Simulation summary

According to rev-vdW-DF2, VWSe<sub>2</sub>Te<sub>2</sub> in #156 (on the lattice of TaWSe2Te2) has a mean NN distance of 2.602 angstrom and a ⟨d⟩ from the V site to its 6 NNs of 2.611 angstrom.

According to GW (G0W0 from PBEsol), wurtzite Si<sub>0.5</sub>Ge<sub>0.5</sub> in #186 has a calculated E<sub>g</sub>^dir of 0.936 eV.

At the HSE06@PBE level, tripotassium antimonide in #194 shows a calculated energy band gap of 0.90 eV. In the lab, it shows a band gap of 1.1 eV (α).

At the PET-MAD-S 1.6 (machine-learned potential) level, willemite-II Si3N4 in I-43d (at 20 GPa) shows a volume of 8.9 Å^3/atom. When Si3N4 (P63/m) at ambient pressure is measured, the volume is 10.39 Å³/atom (150 K, diffraction).

At the PBEsol level, KCuWCl<sub>6</sub> in #216 (on the lattice of KNaWCl6) shows a mean NN distance of 2.566 angstrom and a ⟨d⟩ from the Cu site to its 12 NNs of 3.390 angstrom.

According to PBEsol, IrSn<sub>2</sub> in #225 has a unit-cell parameter a of 6.346 angstrom, a ρ<sub>calc</sub> of 11.16 g/cm3 and a mean NN distance of 2.748 angstrom. As measured, IrSn2 (Fm-3m) has a = 6.34 Å (fluorite, 298 K).

According to PBE, zinc blende magnesium monosulfide has a volume of 23.1 Å^3/atom. Experimentally, MgS (Fm-3m) has a volume of 17.61 Å³/atom (diffraction).

At the PBE level, orthorhombic potassium metaniobate shows a calculated E<sub>g</sub>^dir of 3.186 eV.

According to PBEsol, Si<sub>5</sub>C<sub>3</sub>Ge<sub>2</sub> in #160 (at 10 GPa) has a relative volume change of -6.686 %.

According to PBEsol, molybdenum monocarbide in #194 (on the lattice of MoN) has a DOS within ~0.4 eV of E<sub>F</sub> of 0.336 states/eV per atom.

According to PBE+D3, KLaCd2O4 in P4/mmm (+1% uniaxial strain along [100], other dimensions held) has a calculated energy band gap of 0.00 eV.

At the r²SCAN level, Hf3W3C5 in Cm shows a volume of 12.2 Å^3/atom.

According to LDA, LiLaVAs<sub>2</sub> in #47 (spins ferromagnetic) has a volume of 18.5 Å^3/atom.

At the PBE level, HfNb<sub>3</sub>O<sub>8</sub> in #71 shows a DOS within ~0.4 eV of E<sub>F</sub> of 0.484 states/eV per atom.

At the BLYP level, SrPbTi2O6 in I-42m (+1% biaxial strain in the (001) plane) shows an electron effective mass of 0.66 m_0.

According to PBEsol, AlGa3N3As in Cm has a volume of 13.5 Å^3/atom.

At the PBEsol level, V<sub>2</sub>CN in #164 (-2% uniaxial strain along [0001]) shows a DOS within ~0.2 eV of E<sub>F</sub> of 0.776 states/eV per atom, a spin polarization near E<sub>F</sub> of -6.69 %, a largest atomic spin magnetic moment of 0.430 Bohr magnetons, a total energy per atom referenced to zero strain of 7.349 meV atom⁻¹ and a uniaxial stress (tension positive) of -13.28 GPa.

At the PW91 level, AlNbO4 in P21/c shows an orientationally averaged effective hole mass (harmonic average) of 1.585 m_0.

According to PBE+U, Ba₄CoTaO₈ in #65 has a largest atomic spin magnetic moment of 3.060 Bohr magnetons.

At the PBEsol level, chalcopyrite zinc silicon diarsenide (remark: without LO-TO splitting) shows a highest-frequency Γ mode without LO–TO splitting of 390 cm^-1.

According to LDA, TiSiC<sub>2</sub> in #156 (remark: doubtful: it includes the strain energy of another functional's geometry) has a formation enthalpy of -0.11 eV atom⁻¹.

According to GLLB-SC, a 2D sheet of GeSnS<sub>2</sub>Se<sub>2</sub> (+1.2% uniaxial strain along a shortest lattice vector) has an electron effective mass of 0.36 m_0.

At the vdW-DF-cx level, V<sub>3</sub>Se<sub>4</sub> in #12 (spins alternating (010) planes) shows a DOS within ~0.4 eV of E<sub>F</sub> of 0.575 states/eV per atom and a largest atomic spin magnetic moment of 1.827 Bohr magnetons.

At the r²SCAN level, copper(II) sulphide in #131 (-3% uniaxial strain along [110]) shows an average lateral strain of 1.444 %.